Computed values

* Ti₂Re [P3̄m1, #164]: OFR2 volume 15.4 Å³ per atom
* Sc₂Ni₃Rh₃B₄ [Cmmm, #65]: AM05 electronic density of states near the Fermi level (within about 0.4 eV) 0.426 states/eV per atom
* Y2SSe2 [Immm]: DFT-LDA reciprocal of the direction-averaged inverse hole effective mass 0.371 m0, Voigt–Reuss–Hill shear modulus 27.62 GPa, polycrystalline Young's modulus (Hill) 70.20 GPa, Poisson's ratio ν_H in the Hill approximation 0.271, v_L (polycrystal) 4.319 km/s
* SnSi3 [P-4m2], at 0.5 GPa: DFT (PBEsol) (remark: without LO-TO splitting) ω_max(Γ) 459 cm-1
* RbPBr₆ [C2/m, #12], -1.5% biaxial strain in the (001) plane: DFT (PBEsol) lowest ω_opt(Γ) (< 0 if imaginary) 23.92 cm-1
* rhombohedral BaTiO₃ [R3m, #160], +1% biaxial strain in the (10-10) plane: DFT (PBEsol) volume 12.9 Å³ per atom; vs expt.: unstrained BaTiO3 (R3m): volume = 12.83 Å³/atom (diffraction)
* FrRbSe₄ [C2/m, #12]: AM05+SOC electronic density of states near the Fermi level (within about 0.4 eV) 0.436 states/eV per atom
* Pb₂GeSSe₂ [Imm2, #44]: DFT (r2SCAN) reciprocal of the direction-averaged inverse hole effective mass 0.154 m0